Calculated properties

According to PBEsol, tetragonal RuO2 (ruthenia) (P42/mnm) (+1% (001) biaxial strain) has a lattice constant a of 4.511 Å, a lattice constant c of 3.071 Å, a density of 7.073 g/cm³, a mean distance to the nearest neighbour of 1.946 Å, a shortest distance from Ru to its first shell of neighbours of 1.946 Å and a longest distance from Ru to its first shell of neighbours of 1.976 Å. Experimentally, unstrained RuO2 (rutile, P42/mnm) has a density of 6.97 g/cm³. Experimentally, unstrained RuO2 (tetragonal, P42/mnm) has a = 4.51, c = 3.11 Å. At the PBE level, MnP-type iron monoarsenide ([001]–[100] shear strain: +2.4%) shows a largest spin moment on one atom of 1.152 μB, an energy relative to the unstrained cell of 2.559 meV/atom and a shear stress of 2.514 GPa. In the lab, unstrained FeAs (MnP type, Pnma) shows an ordered moment of 0.5 μB (for Fe, double helix magnetic order). According to HSEsol, a sheet of HfZrSe4 (-2.4% uniaxial strain in its plane, at right angles to a shortest lattice vector) has an ionization energy of 5.80 eV. At the GW (G0W0 from PBEsol) level, argutite (germanium(IV) oxide) shows a theoretical band gap of 3.67 eV. As measured, it has an optical gap of 5.35 eV (rutile, direct-allowed transition). According to HSE06@PBE, a 2D form of GeSb2Se2Te2 (+2.4% equibiaxial in-plane strain) has a theoretical smallest direct gap of 0.926 eV. According to PET-OMAD-S (machine-learned potential), tetragonal Al2NP (P-4m2) (+2.4% (110) biaxial strain) (remark: without LO-TO splitting) has a top optical phonon of 507 cm-1. At the LDA level, rhombohedral ScB4P5 (R3m) (remark: doubtful: it includes the strain energy of another functional's geometry) shows an energy of formation of -0.39 eV/atom. At the PET-OMat-S (machine-learned potential) level, orthorhombic HfZr2Ti2N5 (Immm) shows a shear modulus (Hill average) of 134.8 GPa and a Young's modulus (Hill average) of 343.1 GPa. According to PBEsol, cubic AuGa3 (Pm-3n) (at 10 gigapascals) has a volume of 15.9 Å³/atom. At the PBE+D3(BJ) level, NbW3Se8 (Imm2) shows a volume of 20.1 Å³/atom. At the PBEsol level, monoclinic Co2PtNi (C2/m) (under biaxial strain of +3.6% in the (001) plane, other dimensions fixed) shows a mean distance to the nearest neighbour of 2.524 Å, a shortest distance from Co to its first shell of neighbours of 2.482 Å and a longest distance from Co to its first shell of neighbours of 2.686 Å. According to LDA, trigonal Sn2S2SeTe (P3m1) has an energy of formation of -0.35 eV/atom. At the PBEsol level, rhombohedral CaCeFe2O6 (R32) (remark: doubtful) shows a density of states within about 0.2 eV of the Fermi level of 0.846 states/eV per atom and a spin polarisation near the Fermi level of -68.48 %. According to r²SCAN, bcc Sn (Im-3m) has a volume of 26.8 Å³/atom. When Sn (I41/amd) is measured, the volume is 27.06 Å³/atom (298 K, diffraction). At the PBE level, hexagonal lanthanum sesquioxide (P-3m1) (ε_[0001] = -2%, uniaxial) (remark: without LO-TO splitting) shows a top optical phonon of 432 cm-1. Experiment gives unstrained La2O3 (P-3m1) a highest zone-centre phonon of 408 cm⁻¹ (single crystal, Raman spectroscopy). According to PBE, trigonal Pd3CuSn4 (P-3m1) has a density of 8.748 g/cm³, a mean distance to the nearest neighbour of 2.735 Å, a lattice constant a of 4.114 Å, a lattice constant c of 11.11 Å and a mean distance from the Pd site to its 8 nearest neighbours of 2.771 Å.